DFT results

We ran HSE06+D3 on Au₂Ge₂La (space group I4/mmm) and found that its formation energy is -0.7 eV atom⁻¹. When NaSb (space group P2₁/c) is calculated with r2SCAN+rVV10, the cohesive energy per atom is 2.40 eV atom⁻¹. When rhombohedral AlLaO₃ is calculated with r2SCAN+rVV10, the cohesive energy per atom is 7.00 eV atom⁻¹. We ran G0W0@r2SCAN on Bi₂CaMg₂ (space group P3̄m1) (on the r2SCAN+rVV10 structure) and found that its calculated energy gap is 1.5 eV. We ran r2SCAN on Ba2YCu4O8 (space group Cmmm) and found that its lattice parameter a is 3.859 Å, its cell length b is 27.075 Å and its lattice constant c is 3.858 Å. Measurements on Ba2YCu4O8 (Cmmm) find a = 3.869, b = 27.201, c = 3.839 Å (diffraction, on the paper's own axes). When chalcopyrite As₂GeZn (space group I4̄2d) is calculated with revPBE+D3, the C33 is 104 GPa, the C44 is 53.1 GPa and the C66 is 52.1 GPa. When RbBiGeS4 (space group P21/c) is calculated with r2SCAN, the cohesive energy per atom is 3.43 eV atom⁻¹. We ran LDA on BKO₂ (space group R3̄c) and found that its formation energy is -2.6 eV atom⁻¹. When it is measured, the formation enthalpy is -981.6 kJ/mol (298.15 K). When Cr₂O₄Zn (space group Fd3̄m) is calculated with B3LYP (remark: in its own antiferromagnetic order), the net magnetization is 0.0 μ_B/atom. We ran PBE+D3 on B₂CNi₂Y (space group I4/mmm) and found that its C33 is 284 GPa, its C44 is 63.9 GPa and its C66 is 139 GPa. In the lab, B2CNi2Y (I4/mmm) shows a C33 of 261 GPa (single crystal, 300 K, resonant ultrasound spectroscopy), a C44 of 64.4 GPa (single crystal, 300 K, resonant ultrasound spectroscopy) and a C66 of 142 GPa (300 K, ultrasound). We ran r2SCAN0 on S₃SnTl₂ (space group C2/m) (on the r2SCAN+rVV10 structure) and found that its calculated E_g^dir is 2.33 eV. Measurements on S3SnTl2 (C2/m) find a band gap of 1.44 eV (monoclinic). When h-HoMnO₃ is calculated with rev-vdW-DF2, the atomic volume is 12 Å3/atom. Measurements on HoMnO3 (P63cm) find a volume of 12.43 Å³/atom (diffraction). When Al₂Be₃O₁₈Si₆ beryl is calculated with BEEF-vdW, the bulk elastic modulus is 169 GPa. Experiment gives it a bulk modulus of 170 GPa (beryl, single crystal, isothermal, single-crystal XRD compression). We ran PBE0 on PrScO3 (space group Pnma) (remark: of the electrons alone, at long wavelengths) and found that its refractive index n is 2.06 and its Δn is 0.0461. When PrScO3 (Pnma) is measured, the refractive index is 2.15 (film, at 400 nm, ellipsometry). When ClCrO (space group Pmmn) is calculated with LAK, the Cr spin moment is 2.48 μ_B. When K2S (space group Fm-3m) (on the r2SCAN+rVV10 structure) is calculated with HISS, the calculated energy gap is 3.8 eV.